DFT results

Formula  Space group  System  Method  Remark  Result  experiment
Li3OI  Cmcm  -  DD-r²SCANH with spin-orbit coupling  -  energy by which the lowest direct gap exceeds the band gap with the DD-r2SCANH functional 0.11 eV  -
Lu2Te3  R-3  interstitial H  the study of a defect (r²SCAN, against HSE06's band edges)  -  defect formation enthalpy at mid-gap E$_{F}$ under the growth conditions most favourable to the defect 1.70 eV  -
Tl$_{2}$Sn$_{2}$S$_{5}$  #15  -  r²SCAN+rVV10  -  volume 26.0 Å^3/atom  volume 25.97 Å³/atom (diffraction)
LaScGa  #139  -  GGA-PBE  -  volume 26.7 Å^3/atom  -
rock-salt LaO  Fm-3m  -  r²SCAN  -  magnetization M 0.00 Bohr magnetons per atom  -
beta-Ca2SiO4  P21/c  -  r²SCAN  -  density 3.33 g/cm3; decomposition energy ΔE$_{d}$ (compound minus competing phases) 14 meV atom⁻¹; atomisation energy per atom 6.20 eV per atom  density 3.27 g/cm³ (form I, monoclinic)
+0.39%-strained GaP with magnesium doping of 1×10¹³ cm⁻³  -  -  VASP (r²SCAN)  the next with an even envelope  separation from the next energy level 22.4 meV  -
NaAlF4  C2/m  -  r²SCAN  -  magnetization M 0.00 Bohr magnetons per atom  -
Pr$_{2}$Co$_{2}$Si$_{2}$I  #115  -  a learned potential, on slabs that it relaxed and DFT didn't  -  Wulff-averaged surface energy from slabs optimized by a machine learning interatomic potential without DFT relaxation 0.67 J m-2; fractional contribution of the dominant facet family to the Wulff surface area, using MLFF-relaxed rather than DFT-relaxed slabs 62 %; Wulff shape flatness (MLIP-relaxed slabs, no DFT relaxation) 3.69; elongation of the Wulff polyhedron based on surface slabs relaxed by a machine-learned force field instead of DFT 1; Wulff particle sphericity Ψ (surface slabs relaxed by a machine-learning force field, not DFT) 0.71  -
TlAlF$_{6}$  #14  -  r²SCAN+rVV10  -  formation energy -2.94 eV per atom  -
calcite calcium carbonate  -  -  r²SCAN+rVV10  -  magnetization M 0.00 Bohr magnetons per atom  -
Al$_{2}$GeS$_{4}$  #79  -  r²SCAN+rVV10  -  calculated energy band gap 2.47 eV  -